Calculated properties

crystal & symmetry & case & method & remark & result & measured \\
\hline
Bi4Ir4Se3Te & R3 & - & PET-OMAD-S (machine-learned potential) & - & formation energy -0.24 eV/atom & - \\
AuCaSb & P63mc & uniaxial strain ∥ [1-100]: +2.4% & DFT-r2SCAN & - & volume 25.2 Å³/atom & unstrained AuCaSb (P63/mmc): volume = 23.85 Å³/atom (diffraction) \\
SSe3Ti2 & P-3m1 & - & rVV10 & - & formation energy -1.17 eV/atom & - \\
AlF4Ga2InO4 & Amm2 & - & DFT-HSE06 & - & highest zone-centre vibration of the computed cell 752.1 cm⁻¹; energy of mixing from AlGa3O4F4 and AlIn3O4F4 in the P3m1 structure 32.49 meV/atom & - \\
AgHg2InSe4 & I-42m & - & DFT-PBEsol & - & formation energy -0.29 eV/atom & - \\
V8SeS3 & I4mm & - & r2SCAN+D3(BJ) & - & density 5.637 g/cm³; mean distance to the nearest neighbour 2.415 Å; lattice constant a 4.352 Å; lattice constant c 18.13 Å; mean distance from S to its 5 nearest neighbours 2.384 Å; mean distance from Se to its 5 nearest neighbours 2.525 Å & - \\
MgSnO3 (magnesium metastannate) & Pnma & - & r2SCAN+rVV10 & - & volume 10.9 Å³/atom & - \\
Br6PtRa & R-3m & - & DFT-PBEsol & - & hole mass (harmonic mean over directions) 1.209 m_e; shear modulus (Hill average) 9.11 GPa; Young's modulus (Hill average) 23.66 GPa; elastic constant C11 21.62 GPa; elastic constant C12 12.63 GPa & - \\
CoLuZn & Imma & keeping the ScCoZn lattice & DFT-PBEsol & - & lowest optical phonon at the zone centre (negative if imaginary) 84.31 cm⁻¹ & - \\
Fe2NbPdTi2 & I4/mmm & - & DFT-r2SCAN & - & density 8.057 g/cm³; mean distance to the nearest neighbour 2.593 Å; lattice constant a 4.068 Å; lattice constant c 20.26 Å; mean distance from Ti to its 8 nearest neighbours 2.616 Å; mean distance from Nb to its 8 nearest neighbours 2.714 Å & - \\
AlGaInN3 & P3m1 & - & vdW-DF-C09 & - & mean electron effective mass 0.13 m_e & - \\
M-type lutetium tantalate & C2/c & (001) biaxial strain, ε = -0.8% & DFT-PBEsol & - & energy relative to the unstrained cell 1.263 meV/atom; mean in-plane stress, positive in tension -2.187 GPa & - \\
HfTiGe2C4 & P3m1 & - & DFT-PBEsol & without LO-TO splitting & highest zone-center phonon frequency 742 cm-1 & - \\
SSb2SeTe & P21/m & (010) biaxial strain, ε = +3% & vdW-DF-cx & - & calculated band gap 0.25 eV & - \\
BMgN2Na & I-4m2 & - & DFT-PBEsol & - & volume 14.8 Å³/atom & - \\
Sr2Zn2Al & Immm & - & MACE-MPA-0 (machine-learned potential) & - & volume 27.0 Å³/atom & - \\
Cd4Se2SnTe3 & R3m & - & DFT-r2SCAN & - & elastic Debye temperature 213.3 K & - \\
Be4CdZn3Te8 & P3m1 & - & DFT-r2SCAN & - & calculated band gap 1.73 eV & - \\
In5N4P & R3m & -2.25% uniaxial strain along [0001] & DFT-r2SCAN & without LO-TO splitting & highest zone-center phonon frequency 579 cm-1 & - \\
SSe3Zr6 & Amm2 & - & rVV10 & - & transverse speed of sound in a polycrystal 2.717 km/s; elastic Debye temperature 319.8 K & - \\
Al4As4BiGa & I-4m2 & - & mBEEF & - & calculated band gap 0.89 eV & - \\
AsHfNZr & R3m & - & optB86b-vdW & - & density of states within about 0.4 eV of the Fermi level 0.126 states/eV per atom & - \\
herzenbergite (tin(II) sulfide) & - & uniaxial strain ∥ [001]: -1% & PET-OMat-S (machine-learned potential) & - & energy relative to the unstrained cell 0.172 meV/atom; uniaxial stress, positive in tension -0.160 GPa & - \\
Al2PtRu & P4/mmm & - & DFT-PBEsol & - & bulk modulus 218 GPa & - \\
BiSb3Sc4Se4 & I4mm & - & PET-OMat-S (machine-learned potential) & - & bulk modulus 53 GPa & - \\
Sc4InN2S & P-6m2 & - & HISS & - & calculated band gap 0.00 eV & - \\
GaCl (gallium monochloride) & Cmcm & +1.6% strain along the [001] axis, no transverse cell relaxation & PET-OMat-S+D3(BJ) (machine-learned potential) & doubtful: it relaxed to a cell whose proportions differ from the given one's by over 8%; without LO-TO splitting & highest zone-center phonon frequency 306 cm-1 & - \\
CrZrWN3 & P3m1 & - & r2SCAN+rVV10 & - & density of states within about 0.2 eV of the Fermi level 0.428 states/eV per atom & - \\
SrCaPb2TeSe2S & Pm & - & DFT-r2SCAN & - & hole mass (harmonic mean over directions) 0.372 m_e; highest zone-centre vibration of the computed cell 203.3 cm⁻¹; energy of mixing from SrCaPb2TeS3 and SrCaPb2TeSe3 in the Pm structure -12.28 meV/atom & - \\
C6NbTi5 & P-3m1 & - & DFT-r2SCAN & - & lattice constant a 3.083 Å; lattice constant c 15.07 Å; density 5.414 g/cm³; mean distance to the nearest neighbour 2.171 Å & - \\
AsF4 & P1 & pressure: 6 GPa & rVV10 & - & volume 11.6 Å³/atom & - \\
O4SiSn & Cmmm & +3% biaxial (010) strain at constant perpendicular cell length & HSE06+BSE & - & refractive index at 589 nm with excitons 2.040 & - \\